DFT results

Q: What does r²SCAN give for WP2O7 (space group I-42d)?
A: The E_form is -2.1 eV/atom.

Task: estimate the r²SCAN result for tungsten diarsenide (space group C2/m).
Answer: modulus of rigidity (G) 95 GPa and Young's modulus (Y) 239 GPa

Task: estimate the r²SCAN result for the neutral N vacancy in Li₂Mg₂Hf₃N₆ (space group R3̄m) (N-rich limit).
Answer: defect formation enthalpy ΔHf 4.3 eV

Q: What does r²SCAN give for B2 TiCo (non-spin-polarized)?
A: The modulus of rigidity (G) is 27.4 GPa and the Young's modulus (Y) is 78.6 GPa.
Experimentally, TiCo (Pm-3m) has a shear modulus of 54 GPa and a Young's modulus of 143 GPa.

Q: What does HSE06 give for SrY₂Al₂O₇ (space group I4/mmm)?
A: The calculated band gap is 5.4 eV.

Q: What does r²SCAN give for Nb3Co3CuInSn2 (space group Imm2)?
A: The net magnetization is 0.0 Bohr magnetons per atom.

Task: estimate the r2SCAN+rVV10 result for FeZr₄Ru₃Te₄ (space group I4̄2m).
Answer: average volume per atom 20 Å^3/atom

Task: estimate the HSE06 result for HfP₂S₇ (space group P6₂22).
Answer: average volume per atom 70 Å^3/atom

Q: What does r²SCAN give for interstitial O in tetragonal Ba₂YCu₃O₆ (space group P4/mmm)?
A: The O binding energy (one added atom) is 1.12 eV, the excess volume of the cell with one added O atom over the pristine cell is 0.1 Å3, the Δμ_tot of the cell upon incorporation of a single O atom is 0.00 Bohr magnetons and the absolute value of the volume change upon addition of a single oxygen atom is 0.1 Å3.

Q: What does r²SCAN give for Ta₆Ir₂Pt₅Sn₇ (space group P1)?
A: The E_form is -0.6 eV/atom.

Q: What does r²SCAN give for Au₂In₃Sn (space group Pn3̄m)?
A: The E_form is -0.3 eV/atom.

Task: estimate the r2SCAN+rVV10 result for MgZnBe₂Se₄ (space group I4̄).
Answer: net magnetization 0.0 Bohr magnetons per atom

Task: estimate the r²SCAN result for InGaS₂ (space group Pmn2₁).
Answer: calculated band gap 2.3 eV

Task: estimate the r²SCAN result for Hf₅Hg₃N₃ (space group P3m1).
Answer: average volume per atom 16 Å^3/atom

Q: What does optB86b-vdW give for CuBeTe₂ (space group P3̄m1)?
A: The net magnetization is 0.0 Bohr magnetons per atom.

Q: What does r2SCAN+U give for the neutral O vacancy in Rb₆MnW₂O₁₂ (space group C2/m)?
A: The net moment change per monovacancy (ΔM_vac) is 2 Bohr magnetons.

Task: estimate the r²SCAN result for V₂W₂O₁₁ (space group Amm2).
Answer: average volume per atom 16 Å^3/atom

Task: estimate the HSE06 with spin-orbit coupling where it matters, averaged at 300 K, over all directions result for Mg₂InPSe₂ (space group P6₃mc) (carriers: holes).
Answer: average effective mass of holes with the HSE06 hybrid functional 1.57 m₀

Task: estimate the DD-RSH-CAM with spin-orbit coupling result for Sc₄TeS₅ (space group C2).
Answer: calculated minimum direct energy gap less the fundamental gap with the dielectric-dependent range-separated hybrid DD-RSH-CAM 0.24 eV

Task: estimate the r²SCAN result for LiLa₂LuSi₂O₈F₂ (space group P1̄).
Answer: bulk modulus B 83 GPa

Task: estimate the r²SCAN result for Mn₃FeZnAl₃ (space group P4mm).
Answer: net magnetization 0.0 Bohr magnetons per atom

Task: estimate the r²SCAN result for Sr₃PtHf₂O₉ (space group P2₁/c).
Answer: overpotential for the oxygen evolution reaction (OER) 0.40 V, Gibbs free energy change for converting adsorbed OH to adsorbed O 1.57 eV, OH adsorption free energy 0.54 eV and unsigned offset of the step free energy ΔG(OH → O) from 1.6 eV 0.03 eV

Q: What does r²SCAN give for the (101) surface of Ta4Ni3Os3Rh2 (space group Pm) (no spin)?
A: The surface formation energy is 2.9 J m-2.

Q: What does r²SCAN give for Y₇Cu₁₆Sc₈GaTe₃₂ (space group Cm)?
A: The calculated band gap is 0.2 eV.